crystal; symmetry; case; experimental value; method; remark; net magnetic moment μ [Bohr magnetons per atom]
rhombohedral holmium oxide fluoride; -; -; -; PBEsol+SOC; -; 1.29
Hf4Fe4Cu2Rh2AlIn3; Fmm2; -0.5% biaxial strain in the (001) plane; -; HSE06 hybrid DFT; -; 0.33
Fe2Ru4InGa; P4/mmm; -; -; DFT (PBEsol); -; 0.79
Y2CoCu; P4/mmm; -; -; HSE06 hybrid DFT; not the ground state; 0.34
Co2Cu3Au3; P2/m; -; -; vdW-DF-cx; -; 0.42
Fe3Sn; P6_3/mmc; +0.5% uniaxial strain along [1-100]; Fe3Sn (P63/mmc): net moment = 1.7 μB/atom (at 2 K, by SQUID magnetometry, on a single crystal); DFT (PBEsol); -; 1.64
Y3CoGaS7; P6_3; spins alternating (0001) planes; -; HSE06 hybrid DFT; -; 0.08
FeRhPt; P4/nmm; -; -; DFT-LDA; -; 0.93